First-principles data

At the PBEsol level, V4RhPt (space group F-43m) shows a formation enthalpy of -0.28 eV/atom. At the GW (G0W0@HSE06) level, nitronium nitrate (N<sub>2</sub>O<sub>5</sub>) (space group P6<sub>3</sub>/mmc, #194) (pressure: 0.5 GPa) shows a calculated direct band gap of 6.227 eV. At the PET-MAD-S 1.6+D3(BJ) (machine-learned potential) level, Na<sub>2</sub>MgSiS<sub>4</sub> (space group I-42m, #121) shows a G<sub>VRH</sub> of 17.48 GPa, an isotropic Young's modulus in the Voigt–Reuss–Hill (VRH) scheme of 45.46 GPa, an elastic stiffness constant C<sub>11</sub> of 56.58 GPa, an elastic stiffness constant C<sub>12</sub> of 25.27 GPa, an elastic stiffness constant C<sub>13</sub> of 16.99 GPa and an elastic stiffness constant C<sub>33</sub> of 123.2 GPa. At the PET-MAD-S 1.6 (machine-learned potential) level, WTa<sub>2</sub>Al<sub>8</sub> (space group C2/m, #12) (under uniaxial strain of -3% in the [001] direction) shows a ΔE vs. the undeformed cell of 8.376 meV per atom and a σ (uniaxial, tension positive) of -5.961 GPa. According to PET-OMat-S (machine-learned potential), Cd<sub>2</sub>Hg<sub>3</sub>ZnS<sub>6</sub> (space group P3m1, #156) has a bulk modulus B<sub>0</sub> of 53 GPa. According to r2SCAN, BaSrAgBi (space group F-43m) (+1% biaxial strain in the (111) plane) has a volume of 35.3 Å³/atom. According to MS2, Zr2Co2Li (space group Immm) (-3% uniaxial strain along [010]) has a volume of 15.1 Å³/atom. At the rVV10 level, C<sub>26</sub>H<sub>26</sub>Br<sub>2</sub>N<sub>2</sub>O<sub>3</sub> (space group P-1, #2) shows a formation enthalpy of -0.13 eV/atom. According to PBEsol, PbZrO<sub>3</sub> (space group Pbam, #55) (+1% (001) biaxial strain) (remark: doubtful) has a m<sub>h</sub>* (harmonic average over directions) of 0.663 mₑ. At the PET-OMat-S (machine-learned potential) level, ε-FeSi (space group P213) (at 8 GPa) shows a volume of 10.6 Å³/atom. At the PBEsol level, PbMoF<sub>6</sub> (space group R-3, #148) shows a formation enthalpy of -2.43 eV/atom. As measured, unstrained Ni (Fm-3m) has an ordered moment of 0.6 μB (for Ni, reduced to saturation at 0 K). At the r2SCAN+SOC level, face-centered cubic Ni (uniaxial [111] strain of +1.5%, laterally clamped) shows a density of states within about 0.2 eV of the Fermi energy of 1.308 states/eV per atom, a maximum site-projected spin moment of 0.741 μ_B and a max. abs. orbital moment on a single atom of 0.050 μ_B. At the LDA level, PdRu<sub>6</sub>Sn<sub>4</sub> (space group P3m1, #156) (pressure: 6 GPa) shows a net magnetic moment μ of 0.00 Bohr magnetons per atom. According to rev-vdW-DF2, Zr<sub>2</sub>TiS<sub>3</sub>Se<sub>3</sub> (space group R3, #146) (under uniaxial strain of -1% in the [11-20] direction) has a volume of 22.6 Å³/atom. According to r2SCAN, WMnPd<sub>4</sub> (space group P4/mmm, #123) (remark: not the ground state) has a calculated density of 12.26 g/cm^3, a mean nearest-neighbour distance of 2.713 Å, an a-axis length of 2.793 Å, a unit-cell parameter c of 11.53 Å and an average nearest-neighbor distance at the 12-coordinate Mn site of 2.719 Å. At the PET-OMat-S (machine-learned potential) level, Sr4Se3 (space group R-3m) shows a G<sub>VRH</sub> of 14.34 GPa, an isotropic Young's modulus in the Voigt–Reuss–Hill (VRH) scheme of 36.31 GPa, an isotropic Poisson ratio (VRH) of 0.267, a longitudinal wave velocity of the polycrystalline aggregate of 3.379 km/s, a polycrystalline transverse sound velocity of 1.907 km/s and a θ<sub>D</sub> from the mean sound velocity of 192.4 K. According to HISS, La3Cu2Sn4 (space group C2/m) (-1% biaxial strain in the (100) plane) has a calculated bandgap energy of 0.00 eV. At the r2SCAN+SOC level, hexagonal La<sub>2</sub>O<sub>3</sub> (space group P-3m1, #164) ([1-100]–[0001] shear strain: +1.5%) (remark: doubtful) shows an electron band mass of 1.33 mₑ. At the HSE06+D3(BJ) level, C15H7Cl2N4O2 (space group P21/c) (at 1 GPa) shows an electron band mass of 1.15 mₑ. According to LDA, Hf<sub>2</sub>NbSe<sub>2</sub>Te<sub>4</sub> (space group P3m1, #156) (under biaxial strain of +4.5% in the (0001) plane, other dimensions fixed) has a calculated bandgap energy of 0.00 eV. At the PBEsol+DMFT level, Ag4Co (space group Ibam) (+1.5% uniaxial strain along [100], other dimensions held) shows a largest persistent d-electron local moment in the paramagnet of 1.430 μ_B, a largest instantaneous d-shell moment m<sub>inst</sub> of 1.752 μ_B and a quasiparticle mass enhancement factor m*/m<sub>b</sub> of 5.340. At the PBEsol level, Ba<sub>2</sub>FeCuO<sub>4</sub> (space group C2/m, #12) (pressure: 4.5 GPa) (remark: doubtful) shows a m<sub>h</sub>* (harmonic average over directions) of 1.638 mₑ. At the HSE06+D3(BJ) level, C<sub>3</sub>H<sub>3</sub>FN<sub>2</sub>O<sub>3</sub> (space group P2<sub>1</sub>/m, #11) shows a calculated bandgap energy of 4.72 eV. At the PET-MAD-S 1.6 (machine-learned potential) level, Pd<sub>4</sub>Cu<sub>3</sub>Sn (space group I4/mmm, #139) shows a volume of 14.3 Å³/atom.